First-principles data

| crystal | space group | system | method | remark | calculated energy band gap [eV] | experiment |
|---|---|---|---|---|---|---|
| HfSi2N4 | I-42d | - | GFN1-xTB (tight binding) | doubtful: it relaxed to a cell whose proportions differ from the given one's by over 8% | 1.59 | - |
| tetragonal chromium monoboride | - | [100] axis strained uniaxially by -1.5% | DFT (PBEsol) | - | 0.00 | unstrained CrB (orthorhombic, Bf type, Cmcm): band gap = 0 eV (metallic, no gap) |
| Si3C | P3m1 | at 3 gigapascals | GFN1-xTB (tight binding) | - | 0.00 | - |
| ZrHf3C4 | Cmmm | +3% [100] uniaxial strain, lateral dimensions fixed | rev-vdW-DF2 | - | 0.00 | - |
| Hg5S3Te2 | I-4m2 | - | DFT (r2SCAN) | - | 0.00 | - |
| Ga3AlO6 | R3 | +1.5% isotropic strain within the (0001) plane | HSE06@PBE | - | 4.36 | Al0.5Ga1.5O3 (alloy, monoclinic beta, C2/m): band gap = 5.15 eV (film, XPS energy loss onset) |
| HgMgSeTe | Pmm2 | on the lattice of HgCdSeTe | DFT (PBE) | doubtful | 0.36 | - |
| dicesium trisulfide | Cmc21 | - | PBE0@PBE | - | 3.15 | - |
| VTaHfN3 | P3m1 | at the lattice parameters of HfTaNbN3 | DFT (PBE) | - | 0.00 | - |
| GaIn3O6 | R3 | +1.5% isotropic strain within the (0001) plane | GLLB-SC | - | 3.15 | - |
| zinc-blende tin carbide | F-43m | - | PBE0 | doubtful: the pseudopotential, basis or grid may have caused an error | 2.73 | - |
| Ag3Li3F5Br | P3m1 | - | PBE+D3(BJ) | - | 0.00 | - |
| silica | Cc | at 6 gigapascals | DFT (r2SCAN) | - | 6.74 | SiO2 (quartz, P3121) at ambient pressure: band gap = 9.0 eV (approximate) |
| Cu2SiO3 | Cmc21 | - | DFT (PBE) | - | 1.30 | - |
| barium indium tantalate | P4/mmm | - | WC | - | 0.85 | - |
| NbTaLi2O6 | R3 | -0.8% isotropic strain within the (0001) plane | DFT (LDA) | - | 3.50 | - |
| ε-FeSi | P213 | - | PBEsol0 | - | 2.20 | band gap = 0.06 eV (cubic, approximate, below 100 K; gap closes at higher temperature) |
| SnSiO4 | R-3m | - | DFT (LDA) | - | 2.71 | - |
| HgCdSeTe | P3m1 | -3% isotropic strain within the (0001) plane | PBE+D3(BJ) | - | 0.00 | - |
| VWN2 | P-3m1 | on the lattice of CrWN2 | DFT (PBEsol) | - | 0.00 | - |
| ScIn3N4 | Pm | - | revPBE | - | 0.81 | - |
| copper(I) selenide | R-3m | at the lattice parameters of Cu2S | PBEsol+D3(BJ) | - | 0.35 | unstrained Cu2Se (phase not stated): band gap = 1.2 eV |
| GeSi5N8 | Pm | -2% isotropic strain within the (001) plane | DFT (PBEsol) | - | 4.10 | - |
| HfZr3O8 | P-4m2 | +1.6% uniaxial strain along [110] | HSE06@PBE | - | 6.03 | - |